Calculated properties

Within r²SCAN, Si2CGe in Cmm2 (+2% uniaxial strain along [001]) is found to have an a-axis lattice constant of 6.965 angstrom, a b lattice parameter of 13.97 angstrom, a unit-cell parameter c of 4.997 angstrom, a mass per unit volume of 3.847 g cm⁻³, a mean nearest-neighbour distance of 2.068 angstrom and a smallest first-neighbour distance of carbon of 1.940 angstrom.
CGa4I6O in R3m (at 1 GPa) was studied in HSE06+D3, where its a-axis lattice constant equals 13.10 angstrom, its unit-cell parameter c equals 8.051 angstrom, its mass per unit volume equals 4.447 g cm⁻³, its mean nearest-neighbour distance equals 2.262 angstrom and its first-shell ⟨d⟩ at the I site equals 2.548 angstrom.
molybdenum mononitride in Pnma, No. 62 was studied in r²SCAN, where its a-axis lattice constant equals 5.633 angstrom, its b lattice parameter equals 2.855 angstrom, its unit-cell parameter c equals 5.021 angstrom, its mass per unit volume equals 9.043 g cm⁻³, its mean nearest-neighbour distance equals 2.152 angstrom and its smallest first-neighbour distance of molybdenum equals 2.152 angstrom. When MoN (hexagonal) is measured, the density is 9.2 g/cm³ (298 K).
plutonium dodecaboride in Fm-3m, No. 225 was studied in GGA-PBEsol, where its a-axis lattice constant equals 7.417 angstrom, its mass per unit volume equals 6.085 g cm⁻³ and its mean nearest-neighbour distance equals 1.778 angstrom. Measurements on PuB12 (Fm-3m) find a = 7.484 Å (fcc) and a density of 5.842 g/cm³ (fcc).
Within r2SCAN+D3(BJ), PdPt2Se6 in P-31m, No. 162 is found to have an a-axis lattice constant of 6.487 angstrom, a unit-cell parameter c of 5.023 angstrom, a mass per unit volume of 8.804 g cm⁻³, a mean nearest-neighbour distance of 2.513 angstrom, a smallest first-neighbour distance of platinum of 2.511 angstrom and a maximum first-shell Pt–neighbour separation r_max of 2.511 angstrom.
PtLaGe2 in Cmcm, No. 63 was studied in r²SCAN, where its a-axis lattice constant equals 4.418 angstrom, its b lattice parameter equals 17.30 angstrom, its unit-cell parameter c equals 4.429 angstrom, its mass per unit volume equals 9.405 g cm⁻³, its mean nearest-neighbour distance equals 2.692 angstrom and its smallest first-neighbour distance of germanium equals 2.472 angstrom. Experimentally, PtLaGe2 (Cmcm) has a = 4.377, b = 17.186, c = 4.394 Å (X-ray diffraction, on the paper's own axes).
Within HSE06+D3, rhombohedral Bi2Te3 in R-3m (+2.4% uniaxial strain along [0001]) is found to have an a-axis lattice constant of 4.363 angstrom, a unit-cell parameter c of 31.92 angstrom, a mass per unit volume of 7.580 g cm⁻³, a mean nearest-neighbour distance of 3.085 angstrom, a smallest first-neighbour distance of tellurium of 3.045 angstrom and a maximum first-shell Te–neighbour separation r_max of 3.248 angstrom. As measured, unstrained Bi2Te3 (R-3m) has a density of 7.8587 g/cm³. As measured, unstrained Bi2Te3 (trigonal, layered, R-3m) has a = 4.38, c = 30.36 Å.
Ga4AlInN6 in Cmmm (+1.6% uniaxial strain along [001]) was studied in HSE, where its a-axis lattice constant equals 4.272 angstrom, its b lattice parameter equals 12.66 angstrom, its unit-cell parameter c equals 4.354 angstrom, its mass per unit volume equals 7.116 g cm⁻³, its mean nearest-neighbour distance equals 2.063 angstrom and its smallest first-neighbour distance of gallium equals 1.989 angstrom.
Within r²SCAN, Nb5Ta4 in P-3m1, No. 164 is found to have an a-axis lattice constant of 4.677 angstrom, a unit-cell parameter c of 8.558 angstrom, a mass per unit volume of 12.17 g cm⁻³ and a mean nearest-neighbour distance of 2.838 angstrom.
Within r²SCAN, FeTa4P in P4/mcc, No. 124 (biaxial ε∥ = -2.4%, (001) plane) is found to have an a-axis lattice constant of 5.930 angstrom, a unit-cell parameter c of 5.186 angstrom, a mass per unit volume of 14.76 g cm⁻³, a mean nearest-neighbour distance of 2.539 angstrom, a smallest first-neighbour distance of tantalum of 2.528 angstrom and a maximum first-shell Ta–neighbour separation r_max of 3.284 angstrom. When unstrained FeTa4P (Nb4CoSi type, P4/mcc) is measured, a = 6.101, c = 5.006 Å (X-ray diffraction) and the density is 14.45 g/cm³ (X-ray density, X-ray diffraction).
Pb6Se5Te in C2/m, No. 12 (under 2 GPa) was studied in r²SCAN, where its a-axis lattice constant equals 19.00 angstrom, its b lattice parameter equals 4.358 angstrom, its unit-cell parameter c equals 8.716 angstrom, its mass per unit volume equals 8.351 g cm⁻³, its mean nearest-neighbour distance equals 3.041 angstrom and its average Pb-site bond length (6 nearest neighbors) equals 3.082 angstrom.
Within r²SCAN, L10 IrTi (-2.4% strain applied along the [001] axis) is found to have an a-axis lattice constant of 2.945 angstrom, a unit-cell parameter c of 3.405 angstrom, a mass per unit volume of 13.50 g cm⁻³, a mean nearest-neighbour distance of 2.690 angstrom, a smallest first-neighbour distance of iridium of 2.690 angstrom and a maximum first-shell Ir–neighbour separation r_max of 2.945 angstrom. Measurements on unstrained IrTi (P4/mmm) find a = 2.948, c = 3.499 Å (diffraction).